Q: What does HSE06 hybrid DFT give for rhombohedral Sn2Te3 (R-3m) (+3% biaxial strain in (0001), no Poisson relaxation)?
A: The calculated band gap is 0.00 eV.

Q: What does HSE06 hybrid DFT give for trigonal Al3CuSc2 (P3m1)?
A: The bulk modulus is 84 GPa.

Task: estimate the r2SCAN meta-GGA result for rhombohedral TiAl2BaO6 (R-3) (using the BaAl2HfO6 cell parameters).
Answer: calculated smallest direct gap 3.540 eV

Q: What does DFT (PBEsol) give for HfMnIrGe (F-43m) (on the lattice of TiMnIrGe)?
A: The hole mass (harmonic mean over directions) is 0.229 m_e, the shear modulus (Hill average) is 120.7 GPa, the Young's modulus (Hill average) is 323.6 GPa, the elastic constant C11 is 505.0 GPa and the elastic constant C12 is 255.5 GPa.

Q: What does rMS-RPBEl give for orthorhombic Sc6TeSe (Amm2) ((001) in-plane biaxial strain of +2%) (remark: doubtful: the average over energy may be far from the value at the Fermi level itself, and can even change the other way)?
A: The density of states within about 0.2 eV of the Fermi level is 1.146 states/eV per atom.

Q: What does r2SCAN meta-GGA give for tetragonal Ba5Sb2OTe (P4/mmm)?
A: The electron effective mass is 0.27 m_e.

Q: What does PBEsol+DMFT give for monoclinic Ni2CoPt2Fe2 (C2/m)?
A: The calculated band gap is 0.00 eV.

Q: What does PBEsol+DMFT give for Fe2CoB2 (P4/mbm)?
A: The largest lasting moment of a d shell in the paramagnet is 0.892 μB, the largest instantaneous moment of a d shell is 1.900 μB and the mass enhancement of the quasiparticles is 2.329.

Q: What does r2SCAN meta-GGA give for tetragonal SnGa3Zn4Sr2 (P-4m2)?
A: The volume is 21.2 Å³/atom.

Q: What does HSE06 hybrid DFT give for FePO (P21/c)?
A: The largest spin moment on one atom is 1.169 μB.

Task: estimate the DFT (PBEsol) result for rhombohedral ZnPb3S3Se (R3m).
Answer: volume 23.6 Å³/atom

Task: estimate the MS0 result for ScTaPt4Ga2 (P-6m2).
Answer: density of states within about 0.2 eV of the Fermi level 0.421 states/eV per atom

Task: estimate the r2SCAN meta-GGA result for HgCdSTe (R3m).
Answer: lattice constant a 4.423 Å, lattice constant c 21.63 Å, density 6.426 g/cm³, mean distance to the nearest neighbour 2.626 Å, shortest distance from Hg to its first shell of neighbours 2.660 Å and longest distance from Hg to its first shell of neighbours 2.822 Å

Task: estimate the r2SCAN meta-GGA result for tetragonal Cu2CdI4 (I-42m).
Answer: calculated smallest direct gap 1.693 eV

Q: What does DFT (PBEsol) give for tetragonal Al2GaIn2N5 (I-4m2)?
A: The electron effective mass is 0.15 m_e.

Q: What does r2SCAN+D3(BJ) give for BaMgCu2P2 (P-3m1)?
A: The density of states within about 0.2 eV of the Fermi level is 0.076 states/eV per atom.

Task: estimate the r2SCAN meta-GGA result for cubic IrCr2 (Fd-3m) ((001) in-plane biaxial strain of -0.5%).
Answer: density 13.57 g/cm³, mean distance to the nearest neighbour 2.468 Å, shortest distance from Ir to its first shell of neighbours 2.738 Å, longest distance from Ir to its first shell of neighbours 2.866 Å and strain normal to the (001) plane 0.462 %

Q: What does DFT-LDA give for rhombohedral FeSc2BaO6 (R-3) (remark: doubtful: it includes the strain energy of another functional's geometry)?
A: The formation energy is -2.86 eV/atom.

Task: estimate the r2SCAN meta-GGA result for Ti2NbNi3Cu3Al3 (Imm2) (at 20 GPa).
Answer: volume 11.9 Å³/atom

Q: What does MVS give for cubic AlNiPtRu (F-43m)?
A: The calculated band gap is 0.00 eV.

As measured, unstrained SrO2 (I4/mmm) has a volume of 13.76 Å³/atom (diffraction).
Task: estimate the r2SCAN+SOC result for tetragonal strontium dioxide (I4/mmm) (-1% [100] uniaxial strain).
Answer: volume 13.9 Å³/atom

Q: What does WC give for B20 chromium monogermanide (P2_13) ((001) in-plane biaxial strain of -3%)?
A: The magnetic moment is 0.33 μB/atom.

Task: estimate the HSE06 hybrid DFT result for rhombohedral RbClF6 (R-3m).
Answer: calculated smallest direct gap 4.625 eV

Task: estimate the r2SCAN meta-GGA result for Y3MoO6 (R-3) (+3% biaxial strain in the (10-10) plane, other dimensions held) (remark: doubtful: a missing or small moment may come from starting with too little spin, or none).
Answer: mean distance to the nearest neighbour 2.158 Å, shortest distance from Mo to its first shell of neighbours 1.957 Å and longest distance from Mo to its first shell of neighbours 2.230 Å